Calculated properties

Q: What does PBEsol give for Al2CuIr2Pt (space group C2)?
A: The bulk modulus B0 is 236 GPa.

Task: estimate the HSE06 result for PtRh2Sn (space group P4/mmm).
Answer: calculated bandgap 0.00 eV

Q: What does HSE06 give for HfNTa (space group Cmmm) (at the lattice parameters of HfZrN)?
A: The DOS near EF (about ±0.2 eV) is 0.412 states/eV per atom.

Task: estimate the SevenNet-l3i5 (machine-learned potential) result for FO4RuSr (space group C2/m).
Answer: formation energy per atom -1.71 eV atom⁻¹

Task: estimate the PET-OMat-S (machine-learned potential) result for CoFeSiTa (space group F-43m).
Answer: volume per atom 12.6 A^3/atom

Q: What does PBEsol give for β′-MoO3?
A: The ⟨ε∞⟩ is 6.195 and the orientationally averaged refractive index in the long-wavelength limit is 2.489.
When MoO3 (Pnma) is measured, the electronic permittivity is 5.7 and the refractive index is 2.3.

Task: estimate the optPBE-vdW result for CuNb2S6 (space group P-1).
Answer: volume per atom 22.2 A^3/atom

Q: What does DD-RSH-CAM give for ClCs4I4Tl (space group I4) (uniaxial ε_[100] = +1.6%, ε⊥ = 0)?
A: The calculated minimum direct band gap is 6.221 eV.

Q: What does PET-OMAD-S (machine-learned potential) give for CVZr (space group C2/m)?
A: The lowest q = 0 optical phonon frequency ν_opt (minus sign if imaginary) is 157.8 cm^-1.

Q: What does PET-OMat-S (machine-learned potential) give for Cu2S2SiTe2Zn (space group C2) (remark: without LO-TO splitting)?
A: The highest optical phonon frequency at Γ is 434 cm^-1.

Task: estimate the vdW-DF2 result for CaMg3Ge8 (space group R-3m).
Answer: DOS near EF (about ±0.4 eV) 0.261 states/eV per atom

Q: What does MS1 give for HP-clinoenstatite MgO3Si (biaxially strained by -2.25% in the (001) plane)?
A: The volume per atom is 9.9 A^3/atom.
Experimentally, unstrained MgO3Si (Pbca) has a volume of 10.42 Å³/atom (diffraction).

Task: estimate the WC result for zinc-blende SiGe (space group F-43m) (+2.4% biaxial strain in the (111) plane).
Answer: ΔE vs. the undeformed cell 14.05 meV per atom and mean in-plane stress σ∥ (positive = tensile) 4.237 GPa

Task: estimate the HSE12s result for Al5C3N (space group P6_3mc) (biaxially strained by -3% in the (10-10) plane).
Answer: calculated minimum direct band gap 2.154 eV

Q: What does SG4 give for AlAs2Ga2P (space group I-4m2) (+2% strain applied along the [100] axis)?
A: The calculated bandgap is 1.12 eV.

Q: What does r2SCAN give for ordered AlP0.5As0.5 (space group P3m1) (under 1 GPa pressure)?
A: The unit cell dimension a is 3.917 Å, the c-axis lattice parameter is 6.441 Å, the crystallographic density Dx is 3.102 g/cc, the average nearest-neighbour interatomic distance is 2.386 Å, the minimum first-shell coordination distance d_min of Al is 2.370 Å and the longest Al–neighbour distance in the first coordination sphere is 2.452 Å.